Mn2PdNi3 [P2/m] was studied in MACE-MPA-0 (machine-learned potential), where its atomic volume equals 12.8 Å3/atom.

Mn8Co10NiPd [I4/mmm] was studied in DFT-r2SCAN, where its atomic volume equals 11.8 Å3/atom.

Within DFT-PBEsol, GaP (gallium phosphide) [#136] is found to have an atomic volume of 21.2 Å3/atom. Experiment gives GaP (F-43m) a volume of 20.24 Å³/atom (diffraction).

Within PET-OMAD-S (machine-learned potential), intermetallic Ti$_3$In [#123] (remark: doubtful: it relaxed to a cell whose proportions differ from the given one's by over 8%) is found to have an atomic volume of 17.6 Å3/atom.

AuAlSe$_2$ (gold aluminum selenide) [#122] was studied in CAM-B3LYP, where its atomic volume equals 24.5 Å3/atom.

Ca2MgS3 [P-3m1] was studied in DFT-HSE06, where its atomic volume equals 21.2 Å3/atom.

TiPdNiGa [F-43m] was studied in SevenNet-0 (machine-learned potential), where its atomic volume equals 14.1 Å3/atom.

Within DFT-PBEsol, intermetallic TiCuNi$_4$ [#160] is found to have an atomic volume of 11.5 Å3/atom.